When CaAs2O6 (P63/mcm) is calculated with DD-r2SCANH with spin-orbit coupling, the theoretical bandgap energy is 7.3 eV. We ran rev-vdW-DF2 on AuSi2 (Pbca, no. 61) and found that its theoretical bandgap energy is 0.0 eV. When LiBe2BO4 (Pc, no. 7) is calculated with r2SCANh, the theoretical bandgap energy is 9.2 eV. We ran r2SCAN+rVV10 on PdSnS (P213) and found that its theoretical bandgap energy is 0.2 eV. We ran HSE on CsGeSe2 (C2/m) and found that its theoretical bandgap energy is 2.1 eV. We ran r2SCAN+U on InV3O9 (P2_1/m, no. 11) and found that its theoretical bandgap energy is 2.0 eV. We ran r²SCAN on BaSrSi4 (P-3m1) and found that its theoretical bandgap energy is 0.0 eV. We ran r2SCANh on MgAl2SiAs4 (Pc, no. 7) and found that its theoretical bandgap energy is 1.9 eV. When AgCuHgSiTe4 (I-4) is calculated with HSE, the theoretical bandgap energy is 0.7 eV. When BeP2 (P2_1, no. 4) is calculated with HSE, the theoretical bandgap energy is 1.8 eV. When Ba4AlTaO8 (P21/c) is calculated with HSE, the theoretical bandgap energy is 5.0 eV. When WMoSe3S (P3m1, no. 156) is calculated with rev-vdW-DF2, the theoretical bandgap energy is 0.8 eV. When NaCa2Y2AsS4 (C2/m, no. 12) is calculated with TASK, the theoretical bandgap energy is 1.8 eV. We ran HSE on CsKIn2Sb8 (Pmn2_1, no. 31) and found that its theoretical bandgap energy is 0.8 eV. When ZnSiAs2 (I212121) is calculated with HSE, the theoretical bandgap energy is 1.6 eV. Measurements on ZnSiAs2 (I-42d) find a band gap of 1.7 eV. We ran r²SCAN on OsCuAl3 (P3m1) and found that its theoretical bandgap energy is 0.0 eV.